Simulation summary

Task: estimate the GFN1-xTB (tight binding) result for SiGe (Iba2).
Answer: volume 21.3 Å³/atom

Q: What does GGA-PBEsol give for Hf2RuRh (P4/mmm)?
A: The volume is 16.7 Å³/atom.

Q: What does MACE-MPA-0 (machine-learned potential) give for B33 NiTi (Cmcm) (-1% biaxial strain in the (001) plane)?
A: The volume is 13.7 Å³/atom.
Experiment gives unstrained NiTi (P21/m) a volume of 13.73 Å³/atom (diffraction).

Task: estimate the vdW-DF3-opt2 result for ScTiNi4Al2 (P4/mmm).
Answer: volume 13.0 Å³/atom